{"formula": "cubic PbHfO3", "sg": "Pm-3m", "xc": "r2SCANh", "volume per atom [Å³ per atom]": 14.0, "expt.": "PbHfO3 (Pbam): volume = 14.10 Å³/atom (100 K, diffraction)"}
{"formula": "HfNb11In2Sb2", "sg": "Fmm2", "xc": "DFT (r2SCAN)", "volume per atom [Å³ per atom]": 18.8}
{"formula": "LuFeCoSi2", "sg": "I-4m2", "xc": "DFT (r2SCAN)", "volume per atom [Å³ per atom]": 14.0}
{"formula": "NbNi2Zn", "sg": "Fm-3m", "xc": "revTPSS", "volume per atom [Å³ per atom]": 12.8}